Calculated properties

DFT-HSE06 predicts that BaCoSi2 (Pmmn) has a density of states within about 0.2 eV of the Fermi energy of 0.440 states/eV per atom.
HSE12 gives Sb$_{2}$Se$_{3}$ (antimony selenide) (C2/m) a calculated band gap E$_{g}$ of 0.6 eV. When Sb2Se3 (orthorhombic, (Sb2Se3)n ribbons along c, Pnma) is measured, the band gap is 1.29 eV (single crystal, 300 K, optical absorption).
DFT-r2SCAN predicts that the (0001) surface of Ni$_{2}$Sn$_{3}$ (P6$_{3}$/mmc) (slab thickness = 12.4 Å) has a calculated band gap E$_{g}$ of 0.0 eV.
MGGAC predicts that the (10-11) surface of YZr3 (P63/mmc) (7.7 Å film) has a work function Φ of 3.4 eV.
DFT-r2SCAN gives the (100) surface of B$_{4}$Nb$_{2}$Sc (Immm) (slab thickness = 7.8 Å) a mean nearest-neighbour (NN) spacing of 2.043 Å, a z$_{max}$ − z$_{min}$ of the slab's atomic positions of 6.533 Å and a minimum distance between any two atoms of 1.743 Å.
r2SCAN+D3(BJ) gives a neutral missing tantalum atom (v$_\text{Ta}$) in S$_{2}$Se$_{2}$TaW (P3m1) (24-atom simulation cell) a density of states within about 0.4 eV of the Fermi energy of 0.248 states/eV per atom.
DFT-PBEsol predicts that AuGaZr (F$\bar{4}$3m) has a cell volume per atom of 20 Å³/atom.
ωB97X predicts that 6H-Ba$_{4}$O$_{9}$Ta$_{2}$ (P6$_{3}$/m) has a calculated largest energy gap near the Fermi level of 10.29 eV and a calculated highest occupied to lowest unoccupied eigenvalue gap of 10.29 eV.
BEEF-vdW gives the (11$\bar{2}$0) surface of As$_{2}$HfMg (R3m) (slab thickness = 3.8 Å) a CBM depth below vacuum of 4.6 eV.
DFT-r2SCAN predicts that S$_{3}$SeTaW (P1) has a density of states within about 0.4 eV of the Fermi energy of 0.412 states/eV per atom.
GAM gives a bismuth atom occupying a copper lattice site (Bi$_\text{Cu}$) in chalcopyrite BCuSe$_{2}$ (on 1 of 10 sublattice sites) a calculated largest energy gap near the Fermi level of 1.021 eV and a calculated highest occupied to lowest unoccupied eigenvalue gap of 0.210 eV.
OFR2 gives a neutral Se vacancy (site 2 of 3) in Hf2Se3Te (C2/m) (24-atom cell, from the pure elements) (remark: doubtful: it includes the strain energy of another functional's geometry) an E$_{f}$ of 4.2 eV.
MS-B86bl predicts that Au$_{3}$In$_{3}$Ni$_{3}$Pd (P3m1) has a density of states within about 0.4 eV of the Fermi energy of 0.534 states/eV per atom.
MACE-MPA-0 (machine-learned potential) predicts that Hg substituting for Cu in Rb2Cu2TiS4 (P42/mcm) (1 in 8) has a substitutional energy of 1.2 eV.
DFT-HSE06 gives the (110) surface of Ti3Ru (Fm-3m) (11.0 Å film) (remark: doubtful: the cells may be in different spin or electronic states, so their differences needn't come from the stated change) a work function Φ of 4.0 eV.
DFT (LDA) gives V4O9N (P1) (middle pair) a calculated largest energy gap near the Fermi level of 0.918 eV and a calculated highest occupied to lowest unoccupied eigenvalue gap of 0.602 eV.